DFT results

Q: What does HSE06 hybrid DFT give for NiCu6 (P-1)?
A: The mean atomic volume is 12 Å^3/atom.

Q: What does r2SCAN+D3(BJ)-ATM give for La2ScInO6 (P21/c, #14)?
A: The mean atomic volume is 14 Å^3/atom.

Q: What does r2SCAN meta-GGA give for Zn3Al5 (R-3m, #166)?
A: The mean atomic volume is 15 Å^3/atom.

Q: What does r2SCAN meta-GGA give for Zr3SnN (Cmcm, #63)?
A: The mean atomic volume is 18 Å^3/atom.

Q: What does r2SCAN meta-GGA give for RuAl2 (I4/mmm)?
A: The mean atomic volume is 14 Å^3/atom.

Task: estimate the r2SCAN+rVV10 result for YNi2Ge (P63/mmc, #194).
Answer: mean atomic volume 16 Å^3/atom

Q: What does MEAM (force field) give for Pt3Ni4 (R3m, #160)?
A: The mean atomic volume is 13 Å^3/atom.

Task: estimate the r2SCAN meta-GGA result for Sr4AlGaTe8 (Pm, #6).
Answer: mean atomic volume 34 Å^3/atom

Q: What does r2SCAN+D3(BJ) give for niobium ditelluride (P-6m2, #187)?
A: The mean atomic volume is 27 Å^3/atom.
In experiments on NbTe2 (C2/m), the volume is 26.20 Å³/atom (diffraction).

Q: What does r2SCAN meta-GGA give for CrAl4 (I4/m, #87) (remark: doubtful: it relaxed to a cell whose proportions differ from the given one's by over 8%)?
A: The mean atomic volume is 15 Å^3/atom.

Task: estimate the DFT (PBEsol) result for Rb3O4F (I4/mmm, #139).
Answer: mean atomic volume 20 Å^3/atom

Q: What does HSE12+SOC give for MgBe2Hg9S6Te6 (Cm, #8)?
A: The mean atomic volume is 28 Å^3/atom.